DFT results

hafnium titanium niobium nitride (HfTi3Nb2N6) in P3m1, no. 156, at 2 GPa | DFT (PBEsol) | calculated band gap 0.00 eV
Fe7Co4Ni3 intermetallic in P4/mmm, no. 123, -0.75% uniaxial strain along [001] | DFT (PBEsol) | N(E) within ~0.4 eV of E_F 1.045 states/eV per atom | spin polarization around the Fermi energy -67.19 % | highest spin moment of any atom 2.722 μB | uniaxial normal stress (compression negative) -0.538 GPa
rubidium tin oxide (Rb4SnO4) in P-1, no. 2, +1% uniaxial strain along [100] | WC | mean atomic volume 22.2 Å³ per atom; vs measured: unstrained Rb4SnO4 (P-1): volume = 22.45 Å³/atom (293 K, diffraction)
GaAlN2 in P3m1, +0.8% biaxial strain in the (0001) plane | revPBE+D3(BJ) | electron band mass 0.25 mₑ
strontium zirconium gallium antimonide (SrZrGaSb) in Amm2, no. 38, -2% uniaxial strain along [100] | DFT (PBE) | unit-cell edge length a 3.959 Å | unit-cell parameter b 4.226 Å | c-axis lattice parameter 13.21 Å | calculated density 5.567 g/cc | mean nearest-neighbor separation 2.911 Å | smallest first-neighbour distance of zirconium 2.895 Å
cadmium iodide (CdI2) in R-3m, no. 166 | SevenNet-0+D3(BJ) (machine-learned potential) | c44 4.75 GPa | ν_VRH 0.322; vs measured: CdI2 (CdI2 type, P-3m1): Poisson's ratio = 0.305 (298 K, Hill average from single-crystal constants, Brillouin scattering)
hafnium titanium silicide (HfTi3Si4) in Pm, no. 6, +1% biaxial strain in the (001) plane, other dimensions held | PET-OMat-S (machine-learned potential) | E_strain 3.368 meV per atom | mean in-plane stress (negative in compression) 3.398 GPa
Sr2AlTaO6 in P4/mmm, +1.2% shear strain between [001] and [100] | DFT (PBE) | mean nearest-neighbor separation 2.101 Å | smallest first-neighbour distance of strontium 2.603 Å | maximum distance from Sr to its first-shell neighbors 3.015 Å